{"formula": "tetragonal aluminum arsenate", "sg": "I4̄", "case": "Oᵢ (q = 0), calculated in a cell of 30 atoms", "xc": "PBE0@PBE", "calculated largest energy gap near the Fermi level [eV]": 5.794, "calculated energy gap between occupied and unoccupied states [eV]": 5.794}
{"formula": "tetragonal ordered Mg₀.₆Zn₀.₄O", "sg": "I4/mmm", "case": "Zn_Mg (q = 0) (site 2 of 2), calculated in a cell of 50 atoms", "xc": "rVV10", "calculated largest energy gap near the Fermi level [eV]": 2.106, "calculated energy gap between occupied and unoccupied states [eV]": 2.106}
{"formula": "rutile germanium dioxide", "sg": "P4₂/mnm", "case": "Oᵢ (q = 0), calculated in a cell of 24 atoms", "xc": "PBE0@PBE", "calculated largest energy gap near the Fermi level [eV]": 4.353, "calculated energy gap between occupied and unoccupied states [eV]": 4.353, "experimental value": "undoped GeO2 (rutile, P42/mnm): band gap 4.68 eV"}
{"formula": "trigonal Mg₂HgS₂Se", "sg": "P3m1", "xc": "DFT-HSE06", "calculated largest energy gap near the Fermi level [eV]": 1.623, "calculated energy gap between occupied and unoccupied states [eV]": 1.623}
{"formula": "hexagonal ordered W₀.₅Mo₀.₅S₂", "sg": "P6̄m2", "case": "Sᵢ (q = 0), biaxial ε_∥ = -3% on (0001), 24 atoms/cell", "xc": "PBE0", "calculated largest energy gap near the Fermi level [eV]": 1.980, "calculated energy gap between occupied and unoccupied states [eV]": 1.980, "experimental value": "undoped W0.5Mo0.5S2 (alloy, P63/mmc): band gap 1.4 eV (photoluminescence at ambient conditions)"}
{"formula": "orthorhombic Mg₆S₃SeTe₂", "sg": "Pmm2", "case": "V_Mg (q = 0) (site 2 of 6), calculated in a cell of 24 atoms", "xc": "DFT-HSE06", "calculated largest energy gap near the Fermi level [eV]": 2.159, "calculated energy gap between occupied and unoccupied states [eV]": 0.000, "total magnetization of the cell [Bohr magnetons]": 2, "maximum atom-resolved spin moment [Bohr magnetons]": 0.236}
{"formula": "monoclinic GeSi₂N₄", "sg": "Pm", "xc": "DFT-HSE06", "calculated largest energy gap near the Fermi level [eV]": 5.035, "calculated energy gap between occupied and unoccupied states [eV]": 5.035}
{"formula": "trigonal ordered Ga₀.₅Al₀.₅N", "sg": "P3m1", "case": "Ga_Al (q = 0), biaxial ε_∥ = -2% on (0001), 36 atoms/cell", "xc": "PBE0@PBE", "calculated largest energy gap near the Fermi level [eV]": 4.917, "calculated energy gap between occupied and unoccupied states [eV]": 4.917}
{"formula": "trigonal ordered MoSSe₀.₅Te₀.₅", "sg": "P3m1", "case": "P_Te, 1 out of 4", "xc": "DFT-HSE06", "calculated largest energy gap near the Fermi level [eV]": 0.652, "calculated energy gap between occupied and unoccupied states [eV]": 0.000}
{"formula": "AlGaAs2", "sg": "I-4m2", "case": "Te substituting for As (next to 2 Al and 2 Ga), 1 in 16", "xc": "r2SCAN+rVV10", "calculated largest energy gap near the Fermi level [eV]": 1.146, "calculated energy gap between occupied and unoccupied states [eV]": 0.000}
{"formula": "monoclinic cadmium telluride", "sg": "C2", "case": "Bi_Cd (site 2 of 2), -1.5% (101̄0) epitaxial strain, dopant fraction 1/12", "xc": "DFT-PBE", "calculated largest energy gap near the Fermi level [eV]": 0.343, "calculated energy gap between occupied and unoccupied states [eV]": 0.000, "experimental value": "undoped CdTe (phase not stated): band gap 1.5 eV (bulk crystal)"}
{"formula": "ilmenite-type magnesium metasilicate", "case": "V_O (q = 0), calculated in a cell of 40 atoms", "xc": "r2SCAN0+D4", "calculated largest energy gap near the Fermi level [eV]": 6.295, "calculated energy gap between occupied and unoccupied states [eV]": 6.295, "experimental value": "undoped MgSiO3 (enstatite, Pbca): band gap 8.8 eV (300 K, normal-incidence specular reflectance)"}